We ran PBEsol on Fe₃Al₂Ge (R3̄m) (remark: not the ground state) and found that its calculated bandgap energy is 0.00 eV.
When WC (P4/nmm) is calculated with MN15-L, the density of states within about 0.2 eV of the Fermi energy is 0.463 states/eV per atom and the mean Fermi velocity ⟨vF⟩ is 7.422 10⁵ m/s.
We ran PBEsol on MoAs2 (Cmc21) and found that its density of states within about 0.2 eV of the Fermi energy is 0.200 states/eV per atom.
We ran PBEsol on Co₃Ge₂S₂ (R3̄m) and found that its ΔHf is -0.37 eV per atom.
We ran rSCAN on AuCa₂O₂Cl (R3̄m) (-2% biaxial strain in the (0001) plane) and found that its effective mass of electrons is 0.58 m_e.
When Hf3CrMn2Si6 (Immm) is calculated with PBE, the ΔHf is -0.64 eV per atom.
When Hg₃Au₄ (Immm) is calculated with PBEsol, the lowest optical phonon frequency at Γ (imaginary shown as negative) is 22.05 1/cm.
When Ga₃Co₂Ni (P4/mmm) is calculated with r²SCAN, the R(589 nm) is 48.78 %, the refractive index at 589 nm is 2.535, the optical constant k at λ = 589 nm is 2.702, the refractive index at 193 nm is 2.376 and the optical constant k at λ = 193 nm is 3.065.
We ran LDA on Bi₂In (P6/mmm) (+1.6% uniaxial strain along [1-100]) and found that its density of states within about 0.2 eV of the Fermi energy is 0.508 states/eV per atom and its mean Fermi velocity ⟨vF⟩ is 10.14 10⁵ m/s.
We ran LDA on Hf2VRu (P4/mmm) (remark: not the ground state; doubtful: it includes the strain energy of another functional's geometry) and found that its ΔHf is -0.25 eV per atom.
We ran MACE-MPA-0 (machine-learned potential) on TaBa₂GeO₆ (P4/mmm) and found that its shear modulus (VRH average) is 69.54 GPa, its Hill-averaged Young's modulus is 173.7 GPa, its c11 is 243.9 GPa, its c12 is 74.85 GPa, its c13 is 77.30 GPa and its c33 is 132.9 GPa.
When Pd₄RuSc₅ (P4/mmm) is calculated with MS0, the cell volume per atom is 17.6 Å³/atom.
We ran r²SCAN on AuPtTaMg (P4/nmm) (remark: doubtful) and found that its ΔE vs. P4mm order is 16.93 meV/atom.
We ran vdW-DF-C09 on GaNaTe₂ (P4̄m2) (-0.5% biaxial strain in the (001) plane) and found that its calculated lowest direct band-gap energy E_dir is 0.404 eV.
Measurements on unstrained BiSeI (Pnma) find a volume of 32.34 Å³/atom (293 K, diffraction). We ran r2SCAN+D3(BJ) on bismuth selenoiodide (P2₁/m) (-1% biaxial strain in the (100) plane) and found that its cell volume per atom is 35.8 Å³/atom.
When MnBa₂O₃ (P3̄m1) (at 16 GPa) is calculated with HSE06 (remark: doubtful: two programs disagree under PBEsol), the calculated bandgap energy is 1.88 eV.